Simulation summary

According to HSE06, a neutral Sr interstitial in SrGa2O4 [I-42d] (28-atom cell) has a calculated largest energy gap near the Fermi level of 2.663 eV and a calculated energy gap between occupied and unoccupied states of 2.663 eV. In experiments on undoped SrGa2O4 (phase not stated), the optical gap is 4.7 eV (optical absorption).
At the r2SCAN+rVV10 level, KLaTi2O6 [Imm2, #44] shows a calculated largest energy gap near the Fermi level of 2.387 eV and a calculated energy gap between occupied and unoccupied states of 2.387 eV.
At the HSE06 level, Al substituting for Zn in Cd3ZnS3Se [Amm2] (1 in 4) shows a calculated largest energy gap near the Fermi level of 1.601 eV and a calculated energy gap between occupied and unoccupied states of 0.000 eV.
According to HSE06, La3LuO6 [Pm, #6] has a calculated largest energy gap near the Fermi level of 5.278 eV and a calculated energy gap between occupied and unoccupied states of 5.278 eV.
At the LDA level, a lead-for-arsenic substitution (Pb_As) (site 2 of 2) in Cs2As3 [Fmmm, #69] (1/18 substitution) (remark: doubtful: the moment doesn't fit the electron count, so bands are partly filled on this k-mesh) shows a calculated largest energy gap near the Fermi level of 0.203 eV and a calculated energy gap between occupied and unoccupied states of 0.000 eV.
According to BLYP+D3, S substituting for O (next to 1 Zn) in Sr2ZnO3 [Immm] (1 in 15) has a calculated largest energy gap near the Fermi level of 1.413 eV and a calculated energy gap between occupied and unoccupied states of 1.413 eV.
At the r2SCAN level, Cd2Zn4S3Te3 [P3m1, #156] shows a calculated largest energy gap near the Fermi level of 0.356 eV and a calculated energy gap between occupied and unoccupied states of 0.356 eV.
According to HSE12s, La2O3 (lanthanum(III) oxide) [R-3, #148] has a calculated largest energy gap near the Fermi level of 5.139 eV and a calculated energy gap between occupied and unoccupied states of 5.139 eV. When La2O3 (P-3m1) is measured, the band gap is 5.4 eV.
At the HSE06 level, Cd2Zn4SeTe5 [P3m1, #156] shows a calculated largest energy gap near the Fermi level of 1.216 eV and a calculated energy gap between occupied and unoccupied states of 1.216 eV.
At the HSE06 level, a bismuth-for-cadmium substitution (Bi_Cd) in CdPdPt2O6 [Cmmm, #65] (1/4 substitution) shows a calculated largest energy gap near the Fermi level of 1.549 eV and a calculated energy gap between occupied and unoccupied states of 0.000 eV.
At the LDA level, Pb3Bi2S6 [P-1, #2] shows a calculated largest energy gap near the Fermi level of 0.497 eV and a calculated energy gap between occupied and unoccupied states of 0.497 eV.
According to B3PW91, Hf substituting for Hg in cinnabar-type HgSe [P3221] (1 in 12) has a calculated largest energy gap near the Fermi level of 0.884 eV and a calculated energy gap between occupied and unoccupied states of 0.884 eV. When undoped HgSe (F-43m) is measured, the band gap is 0.0 eV (zero-gap material).
At the LDA level, a manganese-for-cadmium substitution (Mn_Cd) in CdCN2 (cadmium carbodiimide) [R-3m, #166] (25% Mn substitution) shows a calculated largest energy gap near the Fermi level of 0.200 eV and a calculated energy gap between occupied and unoccupied states of 0.200 eV.
At the r2SCAN0 level, magnesium metagermanate ilmenite shows a calculated largest energy gap near the Fermi level of 7.164 eV and a calculated energy gap between occupied and unoccupied states of 7.164 eV. Experiment gives MgGeO3 (Pbca) an optical gap of 5.68 eV (polycrystal, 295 K, diffuse reflectance).
According to HSE06, S substituting for Cl in a sheet of MnSn2O2Cl2 (1 in 10) (remark: not the ground state; doubtful: the step to a band edge, which was taken from another method's bands, may not hold here) has a calculated largest energy gap near the Fermi level of 2.198 eV.
According to HSE06, As substituting for Te (site 2 of 3) in MoTe2 [P-6m2] (2.38% As) has a calculated largest energy gap near the Fermi level of 0.808 eV, a calculated energy gap between occupied and unoccupied states of 0.377 eV, a total magnetic moment per cell of 1 μB and a largest single-site spin moment (m_max) of 0.221 μB. Measurements on undoped MoTe2 (2H) find a band gap of 1.0 eV (indirect).